Computed values

r2SCAN+SOC gives Rh2LaSiAs (I4mm) an atomic volume of 18.0 Å³ per atom.
HSE06+D3(BJ) gives Nb3SnS8 (P-3m1) an atomic volume of 19.4 Å³ per atom.
BEEF-vdW gives wurtzite BAs (P63mc) (+0.5% equibiaxial strain in (10-10)) an atomic volume of 14.2 Å³ per atom. In experiments on unstrained BAs (F-43m), the volume is 13.63 Å³/atom (diffraction).
LDA predicts that AgSr2 (Pnnm) has an atomic volume of 39.5 Å³ per atom.
MACE-MPA-0 (machine-learned potential) predicts that ZnHf4C2P (P-6m2) has an atomic volume of 15.8 Å³ per atom.
r2SCAN0 gives cubic SnBaO3 an atomic volume of 13.8 Å³ per atom. When SnBaO3 (Pm-3m) is measured, the volume is 13.87 Å³/atom (diffraction).
MS-B86bl predicts that VSi5C6 (P3m1) has an atomic volume of 10.7 Å³ per atom.
vdW-DF3-opt1 predicts that Sn2Ir (Fm-3m) has an atomic volume of 21.5 Å³ per atom. Measurements on it find a volume of 21.22 Å³/atom (diffraction).
GFN1-xTB (tight binding) gives TiRu7 (P-6m2) an atomic volume of 14.3 Å³ per atom.
LDA predicts that TiTaGeSi3 (C2) has an atomic volume of 14.2 Å³ per atom.
r²SCAN predicts that Ag2KPTe4 (I-42m) has an atomic volume of 32.4 Å³ per atom.
MACE-MPA-0 (machine-learned potential) predicts that La3YSb4 (Cmmm) has an atomic volume of 33.9 Å³ per atom.